crystal & space group & system & method & remark & theoretical smallest direct gap [eV] & measured \\
\hline
cubic CaSnO3 & - & - & HSE06@PBE & - & 4.056 & - \\
MoSeTe & P-6m2, No. 187 & - & r²SCAN+rVV10 & - & 0.607 & - \\
Ga2ScInO6 & R3, No. 146 & -1% biaxial strain parallel to (0001) & r2SCAN & - & 3.729 & - \\
Li2AsPS6 & Cm, No. 8 & - & r2SCAN & - & 2.111 & - \\
AgAsBr4 & C2/m, No. 12 & - & vdW-DF-cx & - & 1.063 & - \\
ordered Ga0.25Al0.75N & P3m1, No. 156 & - & HSE06 & - & 4.705 & Ga0.25Al0.75N (alloy, wurtzite, P63mc): band gap = 5.25 eV (film, 300 K, deep-UV photoluminescence) \\
W3MoSe6Te2 & Pmm2 & +3.6% shear strain between [010] and [001] & PBE0 & - & 2.121 & - \\
alpha-PbO2-type SiO2 & - & - & HSE06 & - & 7.844 & SiO2 (P42/mnm): optical gap = 8.75 eV (single crystal, 290 K, optical absorption threshold) \\
MgSnV2O8 & Amm2 & - & HSE06 & - & 2.173 & - \\
Li2Be2GeS & P4mm, No. 99 & - & LDA & - & 0.926 & - \\
ordered W0.5Mo0.5Te2 & - & nanosheet, +0.8% equibiaxial in-plane strain & HSE06@PBE & - & 1.613 & - \\
tetragonal ZrO2 & - & - & PBE0 & - & 6.520 & ZrO2 (tetragonal, P42/nmc): smallest direct gap = 5.87 eV (film, nanostructure, 5 nm layers in Al2O3 nanolaminate, Al2O3 absorption subtracted, optical transmission and reflection) \\
Mg2CdZnO4 & P4mm, No. 99 & - & PBE & - & 1.732 & - \\
cubic LaAlO3 & - & at 3 GPa & GW (G₀W₀@PBE) & - & 5.005 & LaAlO3 (perovskite, R-3c) at ambient pressure: band gap = 5.6 eV \\
BaHgF4 & R-3m, No. 166 & - & GW (G₀W₀@PBE) & - & 4.623 & - \\
LiBeAs & P4/nmm, No. 129 & ε_[100] = -2%, uniaxial & PBE & - & 1.179 & - \\
ordered AgCl0.5Br0.5 & R-3m, No. 166 & +1.5% biaxial strain parallel to (0001) & GFN1-xTB (tight binding) & - & 1.748 & - \\
In2GeSiO7 & Cm, No. 8 & +1.2% biaxial strain parallel to (001) & HSE06@PBE & - & 4.147 & - \\
Ti3Pt2NiGe3 & I-4m2, No. 119 & - & r2SCAN & - & 0.901 & - \\
Rb2Te & P6_3/mmc, No. 194 & at 3 GPa & revPBE+D3(BJ) & - & 2.036 & - \\
In4GaAlN6 & P3m1, No. 156 & ε_[11-20] = +2%, uniaxial & r2SCAN & - & 0.645 & - \\
ordered In2S2.5Se0.5 & C2, No. 5 & - & PBE0 & doubtful: the step to a band edge, which was taken from another method's bands, may not hold here & 1.659 & - \\
defect chalcopyrite ZnGa2S4 & I-4, No. 82 & - & HSE06@PBE & - & 3.469 & - \\
Cs2AuInI6 & Pmn2_1, No. 31 & - & PBE+D3 & - & 0.338 & - \\
In2Sb2STe5 & - & nanosheet & PBE & - & 0.658 & - \\
wurtzite AlN & P6_3mc, No. 186 & - & HSE06+D3(BJ)-ATM & - & 5.396 & band gap = 6.2 eV (2H, 300 K) \\
In5AlP6 & P-4m2, No. 115 & at 6 GPa & HSE06@PBE & - & 2.054 & - \\
Ag2PbSnTe4 & I-4, No. 82 & +0.8% biaxial strain parallel to (001) & PBE & doubtful: the gap is so narrow that the bands may be crossed or inverted & 0.633 & - \\
ordered Hf0.75Ti0.25O2 & P-4m2, No. 115 & - & HSEsol & - & 3.784 & - \\
anatase TiO2 & I4_1/amd, No. 141 & - & MS2 & - & 2.827 & smallest direct gap = 3.98 eV (anatase, experiment quoted from earlier work) \\
Sc3GaN4 & C2/m & - & r2SCAN & - & 1.706 & - \\
ordered In0.5Ga0.5S & - & nanosheet, -1% equibiaxial in-plane strain & HSE06 & - & 3.436 & - \\